Formula & Space group & Case & measured & Theory & Volume [Å³/atom] \\
\hline
trigonal Y2InGaSe6 & P-3m1, trigonal & - & - & optB88-vdW & 29.9 \\
hexagonal PbFCl & P63/mmc, hexagonal & -1% uniaxial strain along [0001] & unstrained PbFCl (P4/nmm): volume = 20.31 Å³/atom (diffraction) & PET-MAD-S 1.6 (machine-learned potential) & 21.1 \\
rhombohedral GeSi13 & R3m, rhombohedral & -3% uniaxial strain along [1-100] & - & GFN1-xTB (tight binding) & 21.8 \\
orthorhombic ordered W0.6Mo0.4N & Amm2, orthorhombic & - & - & PET-OMat-S (machine-learned potential) & 10.3 \\
cubic Cs2CdHgF6 & Fm-3m, cubic & - & - & PBE+SOC & 19.4 \\
orthorhombic ordered W0.5Mo0.5 & Cmmm, orthorhombic & +2.4% biaxial strain in the (100) plane & - & LDA & 15.7 \\
rhombohedral ordered Hg0.5Zn0.5Se & R3m, rhombohedral & +1% biaxial strain in the (0001) plane & - & PBEsol & 25.8 \\
Ti3HfCN3 & R3m & - & - & PET-OMat-S (machine-learned potential) & 10.3 \\
CoTiSn & P63/mmc & - & CoTiSn (F-43m): volume = 18.08 Å³/atom (diffraction) & PBE & 15.7 \\
rhombohedral ordered Ge0.25Si0.75 & R3m, rhombohedral & - & - & PBEsol & 20.6 \\
orthorhombic AlB3As4 & Imm2, orthorhombic & at 3 GPa & - & r²SCAN+D3(BJ) & 15.3 \\
LaHf2Zr & Pmm2 & - & - & PBEsol & 24.2 \\
tetragonal ordered Mo0.5W0.5O3 & P4/mmm, tetragonal & +1% biaxial strain in the (001) plane & - & r²SCAN & 13.9 \\
orthorhombic ordered Sb2S1.5Se1.5 & Pmc21, orthorhombic & - & - & MACE-MPA-0+D3(BJ) (machine-learned potential) & 25.5 \\
alpha-Bi2Pd & C2/m, monoclinic & started as P-1 & volume = 24.95 Å³/atom (diffraction) & r²SCAN+D3(BJ) & 25.0 \\
Na2GeO3 & Cmc21 & - & volume = 13.78 Å³/atom (diffraction) & PBEsol & 14.0 \\
In2GaAlO6 & P-6m2 & +1.6% uniaxial strain along [0001] & - & PBEsol & 11.3 \\
LiNbNCl & P-6m2 & at 12 GPa & - & PET-OMat-S (machine-learned potential) & 11.9 \\
tetragonal Sr2ZrPbO6 & P4mm, tetragonal & - & - & SevenNet-0 (machine-learned potential) & 15.4 \\
SrSnZr2O6 & P4/mmm & - & - & PBE & 14.5 \\
tetragonal Sr2ZrTiO6 & P4/mmm, tetragonal & - & - & PBE & 13.5 \\
cubic Ba2ZrSnO6 & Fm-3m, cubic & at 6 GPa & - & rigid-ion Morse (force field) & 13.9 \\
rhombohedral Mg2PBr & R3m, rhombohedral & -3% biaxial strain in the (11-20) plane & - & PBE & 27.3 \\
rhombohedral Sc5In2N7 & R-3m, rhombohedral & +0.75% biaxial strain in the (0001) plane & - & PBE & 12.1 \\
tetragonal HfZrSi2O8 & I-4m2, tetragonal & +2.4% uniaxial strain along [100] & - & PBE & 11.3 \\
tetragonal ordered Sc0.5Al0.5N & P4/mmm, tetragonal & - & - & LDA & 9.7 \\
cubic HgSO4 & F-43m, cubic & - & HgSO4 (Pmn21): volume = 12.65 Å³/atom (diffraction) & SevenNet-l3i5 (machine-learned potential) & 26.3 \\
monoclinic Cd4SSeTe2 & Pm, monoclinic & -2.4% biaxial strain in the (001) plane & - & Stillinger-Weber (force field) & 29.0 \\
tetragonal YTaAg3Ga3 & P-4m2, tetragonal & +1.5% biaxial strain in the (110) plane & - & PBEsol & 18.2 \\
tetragonal KMgLaN2 & P-4m2, tetragonal & at 3 GPa & - & PBE & 22.6 \\
hexagonal MoReS2Te2 & P-6m2, hexagonal & at 4.5 GPa & - & PBE+D3(BJ) & 19.4 \\
monoclinic Hf2ZrNiSi4 & Pm, monoclinic & - & - & PBEsol & 16.0 \\